[PBE] CuPt-ordered GaAlAs2 (R3m), (11-20) surface, 4.1 Å film: mean nearest-neighbour (NN) spacing = 2.426 angstrom, slab thickness between the outermost nuclei = 2.529 angstrom, separation of the closest pair of atoms = 2.420 angstrom
[SevenNet-0 (machine-learned potential)] In₂ScGaAl₄O₁₂ (P1): volume = 11 Å^3/atom
[r2SCAN] tin carbide (SnC) (R3m), neutral interstitial copper, 32-site supercell: density of states within about 0.4 eV of the Fermi energy = 0.114 states/eV per atom
[PBE] LaCoSi (100) (P4/nmm), 6.1-Å-thick slab: mean nearest-neighbour (NN) spacing = 2.482 angstrom, slab thickness between the outermost nuclei = 4.566 angstrom, separation of the closest pair of atoms = 2.272 angstrom
[HSE06@PBE] Mo₂S₃Se (P2₁/m), two-dimensional crystal, 1-layer (remark: doubtful): valence band maximum below the vacuum level = 6.1 eV
[MACE-MPA-0 (machine-learned potential)] GeSiC (Imm2): volume = 14 Å^3/atom
[rev-vdW-DF2] trigonal tellurium: a = 4.395 angstrom, lattice parameter c = 6.006 angstrom; vs measured: a = 4.456, c = 5.927 Å (A8, 298 K)
[PBE] Ni3In2Sb2 (Cm): formation energy = -0.2 eV atom⁻¹
[r2SCAN+rVV10] PbTe (Fm-3m), (110) surface, 9.0 Å film: EA = 3.8 eV; vs measured: PbTe (Fm-3m): electron affinity = 4.6 eV (photoemission)
[PBEsol] Ga₁₀AlInP₁₀As₂ (P1): bulk modulus B = 74 GPa
[PBE+D3(BJ)] TiPI (P3m1), Si substituting for P, 1 in 9: computed widest band gap in the vicinity of the Fermi level = 0.516 eV, computed energy separation between the highest filled and lowest empty states = 0.000 eV
[PBE] Sc₃Ga₂AlN₆ (Cm), neutral gallium vacancy (site 1 of 2), 36-atom simulation cell, with respect to the elemental phases: defect formation enthalpy ΔHf = 6.9 eV